Within DFT-r2SCAN, BaGa [Pm3̄m] (remark: only rough, in a semimetal) is found to have a ratio of the second-largest to the largest principal plasma energy of 1. CuAl₄Sb₃Te₂ [I4̄m2] (temperature: 300) was studied in DFT-r2SCAN, where its r2SCAN-BTE phonon thermal conductivity at room temperature, maximised over all directions equals 17.88 W/(m·K), its worst-direction phonon thermal conductivity kph at room temperature (Boltzmann transport, r2SCAN) equals 9.62 W/(m·K), its ratio of largest to smallest principal lattice thermal conductivity at room temperature from the phonon Boltzmann equation at the r²SCAN level equals 1.86, its mean κ_lat at room temperature with no phonon–isotope scattering (r2SCAN phonon BTE) equals 15.55 W/(m·K), its ⟨Γ/ω⟩ (phonon BTE, r2SCAN, 300 K) equals 0.7 % and its Λ50 at room temperature (phonon BTE, r2SCAN) equals 112.1 nm. Zn₄AlPS₄ [Imm2] was studied in DFT-r2SCAN, where its effective mass of electrons equals 0.22 m_e. Within r2SCAN+rVV10, SrAgPb [P63/mmc] is found to have a ρ_calc of 7.98 g/cm^3, an energy above the convex hull of competing phases of 58 meV atom⁻¹, a cohesive energy of the solid of 3.18 eV per atom and a DOS at the Fermi level of 0.47 per eV per atom. Zr2ZnGa5 [I4/mmm] was studied in DFT-r2SCAN, where its total magnetic moment per atom equals 0.00 Bohr magnetons per atom. YSiH [Pnma] was studied in DFT-r2SCAN, where its total magnetic moment per atom equals 0.00 Bohr magnetons per atom. LiSr₂AgH₆ [Fm3̄m] was studied in r2SCAN+rVV10, where its volume equals 11.7 A^3/atom. Within DFT-r2SCAN, Li4ZnP2 [R-3m] is found to have a formation energy from the elements of -0.67 eV per atom. Mg5Sb2Te2 [P-3m1] was studied in r2SCAN, averaged at 300 K, where its average hole effective mass equals 0.45 m_e. Within optB86b-vdW, rhombohedral CuI [R-3m] is found to have a volume of 26.4 A^3/atom. Experimentally, CuI (F-43m) has a volume of 27.74 Å³/atom (diffraction). Ta2Ni3Pt3 [P21/m] was studied in DFT-r2SCAN, where its formation energy from the elements equals -0.56 eV per atom. Within DFT-HSE06, KMnP [P4/nmm] is found to have a calculated direct band gap of 2.05 eV.